r²SCAN+D3(BJ) run on Sc₂Zr₂O₇ (scandium zirconium oxide) (space group Fd3̄m) finished: frequency of the lowest Γ-point optical mode (negative values denote imaginary frequencies) = -131.0 cm⁻¹
HSE06 run on La₃Sc₂InN₆ (lanthanum scandium indium nitride) (space group P3m1) finished: calculated min. direct gap = 1.456 eV
PBEsol run on Si2CGe (space group Pmn21) finished: lattice parameter along the a axis = 3.379 Å, unit-cell parameter b = 7.147 Å, lattice constant c = 4.864 Å, theoretical density = 3.981 g/cm3, ⟨dNN⟩ = 2.015 Å
PBE run on BaSrScNbO₆ (space group P4/nmm), -1.2% uniaxial deformation along [110] finished: volume per atom = 14 Å3/atom
LAK run on FeSe (space group Cmme), -1.2% biaxial strain in the (001) plane finished: largest atomic spin magnetic moment = 2.844 μ_B
PBE run on MnS (manganese sulfide) (space group I4̄m2), ε_biax = +1% in the (001) plane finished: volume per atom = 21 Å3/atom [expt.: unstrained MnS (F-43m): volume = 21.95 Å³/atom (diffraction)]
LDA run on WSiC₂ (space group P6₃mc), ε_biax = -1.5% in the (0001) plane finished: calculated Eg = 0.0 eV
HSE06 run on Bi₅SbSe₆ (space group P3m1) (remark: doubtful: the step to a band edge, which was taken from another method's bands, may not hold here) finished: calculated Eg = 0.0 eV